Ir2Mg3P2 (space group Immm)
functional: DFT-r2SCAN
average volume per atom: 17 Å³/atom

GePdSm (space group Pnma)
functional: DFT-r2SCAN
average volume per atom: 20 Å³/atom

PSbSnZn (space group Cc)
functional: optB86b-vdW
average volume per atom: 27 Å³/atom

La6BO6N3 (space group Cmc21)
functional: DFT-r2SCAN
average volume per atom: 16 Å³/atom
measured: La6BO6N3 (Cmcm): volume 15.84 Å³/atom (diffraction)